First-principles data

Q: What does DFT (PBE) give for a neutral silver-on-aluminum antisite in silver aluminum ditelluride (AgAlTe₂) [R3̄m] (52-atom supercell, referenced to the pure elements)?
A: The formation energy is 0.81 eV.

Q: What does rigid-ion Morse (force field) give for a (010) slab of titanium orthosilicate (TiSiO₄) [Cmmm] (film thickness 6.4 Å)?
A: The surface energy is 1.53 J/m².

Task: estimate the DFT-LDA result for a (110)-oriented film of cobalt monosilicide (CoSi) (t ≈ 10 Å, outermost Co atoms replaced with Pd).
Answer: work function 5.28 eV

Q: What does DFT (PBE) give for a (001) slab of S phase (MgCuAl₂) (film thickness 7.1 Å)?
A: The mean distance to the nearest neighbour is 2.549 Å, the distance between the film's outermost nuclei is 4.984 Å and the shortest distance between two atoms is 2.471 Å.

Task: estimate the WC result for La₂ScInO₆ (010) [P2₁/c] (film thickness 5.9 Å) (remark: doubtful: it includes the strain energy of another functional's geometry).
Answer: surface energy 1.20 J/m²

Q: What does HSE06@PBE give for a free-standing 2D crystal of alpha-germanium(II) sulfide (layer count 3)?
A: The calculated band gap is 2.00 eV.
In experiments on GeS (Pnma), the band gap is 1.6 eV (nanostructure, 60 layers, absorption edge).

Q: What does r²SCAN+SOC give for ordered Ta₀.₅Nb₀.₅C (112̄0) [R3̄m] (film thickness 7.9 Å) (remark: doubtful: it includes the strain energy of another functional's geometry)?
A: The surface energy is 3.39 J/m².

Q: What does MACE-MPA-0 (machine-learned potential) give for PtNiGeSi [Pmc21]?
A: The lowest optical phonon at the zone centre (negative if imaginary) is 76.11 cm⁻¹.

Q: What does DFT (PBE) give for a neutral aluminum vacancy (next to 4 As) in Al₃As₂Sb [I4̄m2] (54-site supercell) (remark: doubtful)?
A: The calculated widest gap near the Fermi level is 0.912 eV.

Task: estimate the GFN1-xTB (tight binding) result for Si₃CGe₂ [Cm].
Answer: density of states within about 0.4 eV of the Fermi level 0.070 states/eV per atom

Task: estimate the DFT (PBE) result for Sn₃Te₂ (010) [P2₁/m] (film thickness 8.1 Å).
Answer: mean distance to the nearest neighbour 2.912 Å, distance between the film's outermost nuclei 6.271 Å and shortest distance between two atoms 2.858 Å

Q: What does DFT (PBE) give for Cs₂PbSnCl₆ [P4/m] (remark: doubtful: it includes the strain energy of another functional's geometry)?
A: The formation energy is -1.53 eV per atom.